| formula | space group | system | functional | remark | result | experiment |
|---|---|---|---|---|---|---|
| GeTi2O6 | C222, No. 21 | - | DFT-r2SCAN | doubtful: it includes the strain energy of another functional's geometry | formation energy -2.70 eV/atom | - |
| MoWTiTa | Pmmn, No. 59 | uniaxial strain ε = -3% along [100] | DFT-PBE | - | density of states within about 0.2 eV of the Fermi level 1.001 states/eV per atom | - |
| WMoO6 | P4/mmm, No. 123 | under biaxial strain of +1.5% in the (001) plane, other dimensions fixed | DFT-PBEsol | - | energy relative to the unstrained cell 12.31 meV/atom; mean in-plane stress, positive in tension 9.113 GPa | - |
| YSc2N3 | I4/mmm, No. 139 | (001) in-plane biaxial strain of -0.8% | PET-OMat-S (machine-learned potential) | - | energy relative to the unstrained cell 1.994 meV/atom; mean in-plane stress, positive in tension -3.210 GPa | - |
| In4Al4As7Sb | Pm | +1% biaxial strain in the (001) plane, other dimensions held | HSE06@PBE | - | computed band gap 0.80 eV | - |
| FeNiAs6 | C2/m | - | DFT-PBE | - | volume 17.9 Å³/atom | - |
| VNbTi2O8 | Cmm2, No. 35 | - | DFT-r2SCAN | - | net magnetic moment 0.17 μB/atom | - |
| GaAs | P63/mmc | on the lattice of AlAs | DFT-PBEsol | - | density of states within about 0.2 eV of the Fermi level 0.380 states/eV per atom; mean Fermi velocity 8.479 10⁵ m/s | - |
| RuHfCa2O6 | C2/m, No. 12 | - | SevenNet-0 (machine-learned potential) | - | formation energy -2.59 eV/atom | - |
| cristobalite-type BAsO4 | - | under biaxial strain of +3% in the (110) plane, other dimensions fixed | DFT-PBEsol | without LO-TO splitting | highest zone-center phonon frequency 940 cm-1 | - |
| InAl3N4 | I4/mmm, No. 139 | uniaxial strain ε = +2.4% along [001] | DFT-r2SCAN | - | computed smallest direct gap 4.161 eV | - |
| VTiHfN3 | P3m1, No. 156 | (11-20) in-plane biaxial strain of +1.6% | SevenNet-l3i5 (machine-learned potential) | - | energy relative to the unstrained cell 4.775 meV/atom; mean in-plane stress, positive in tension 4.806 GPa | - |
| Ag2Cu3NiSn2 | R3m | at 3 GPa | DFT-r2SCAN | - | density of states within about 0.2 eV of the Fermi level 0.304 states/eV per atom | - |
| Zn3As2 | Pn-3m, No. 224 | at 6 GPa | PET-OMAD-S (machine-learned potential) | - | volume 18.6 Å³/atom | Zn3As2 (Pn-3m) at ambient pressure: volume 19.61 Å³/atom (diffraction) |
| ZnCdSeTe | Pmm2, No. 25 | under biaxial strain of +2% in the (001) plane, other dimensions fixed | DFT (LDA) | - | lowest optical phonon at the zone centre (negative if imaginary) 51.20 cm⁻¹ | - |
| HfZrO4 | I-4m2 | - | DFT-PBE | - | elastic constant C33 217.7 GPa; elastic constant C44 25.92 GPa; Poisson's ratio (Hill average) 0.384; longitudinal speed of sound in a polycrystal 6.095 km/s; transverse speed of sound in a polycrystal 2.644 km/s; elastic Debye temperature 365.7 K | - |
| Ni | Fm-3m | - | DFT (LDA) | - | volume 10.0 Å³/atom | volume 10.94 Å³/atom (diffraction) |
| InGa5P3As3 | P3m1 | - | DFT-PBE | - | lowest optical phonon at the zone centre (negative if imaginary) 38.67 cm⁻¹ | - |
| OsMnTi2 | Fm-3m, No. 225 | at 6 GPa | DFT-PBEsol | - | density of states within about 0.2 eV of the Fermi level 0.668 states/eV per atom; mean Fermi velocity 4.319 10⁵ m/s; spin polarisation near the Fermi level -20.03 %; largest spin moment on one atom 0.601 μB | - |
| Sc3AlSi | Pm-3m | - | DFT-HSE06 | - | computed band gap 0.00 eV | - |
| Fe2Pt3Ni3 | Cmmm | at 10 GPa | DFT-PBE | - | longest distance from Ni to its first shell of neighbours 2.761 Å; change in volume -4.261 % | - |
| cubic ZrO2 | Fm-3m, No. 225 | - | DFT-PBE | - | volume 11.3 Å³/atom | volume 11.34 Å³/atom (diffraction) |
| W2Se3S | Cm, No. 8 | (100) in-plane biaxial strain of +3% | PET-OMat-S+D3(BJ) (machine-learned potential) | - | volume 20.2 Å³/atom | - |
| YCoGa5 | P4/mmm | at 6 GPa | DFT-PBE | - | density of states within about 0.2 eV of the Fermi level 0.263 states/eV per atom | - |
| h-BN | P63/mmc | - | GW (G0W0@PBE) | - | computed smallest direct gap 5.106 eV | BN (hexagonal (layered), P63/mmc): smallest direct gap 6.42 eV (film, 300 K, photocurrent excitation spectroscopy) |
| CaMn2B2O6 | I4/mcm | - | PBE+U | - | net magnetic moment 0.00 μB/atom | - |
| BiSn2ScO6 | Imm2, No. 44 | (001) in-plane biaxial strain of -3% | DFT-PBE | - | lattice constant a 5.803 Å; lattice constant b 8.022 Å; lattice constant c 6.547 Å; density 6.400 g/cm³; mean distance to the nearest neighbour 2.069 Å; shortest distance from O to its first shell of neighbours 1.955 Å | - |
| Ti3SrBa2O9 | P3m1, No. 156 | uniaxial strain ε = +1% along [1-100] | DFT-PBE | - | volume 13.2 Å³/atom | - |
| CrN | P63mc | on the lattice of MoN | AM05 | doubtful | density of states within about 0.4 eV of the Fermi level 0.771 states/eV per atom | - |
| AlInMgO4 | R3m, No. 160 | +2% axial strain along [1-100] at fixed cross-section | DFT-r2SCAN | - | mean electron effective mass 0.32 m_e | - |
| wurtzite MgTe | - | at 6 GPa | DFT-PBE | - | volume 30.2 Å³/atom | MgTe (P63mc) at ambient pressure: volume 32.42 Å³/atom (diffraction) |
| ZrSiC2 | R3m, No. 160 | - | DFT-r2SCAN | - | computed band gap 1.28 eV | - |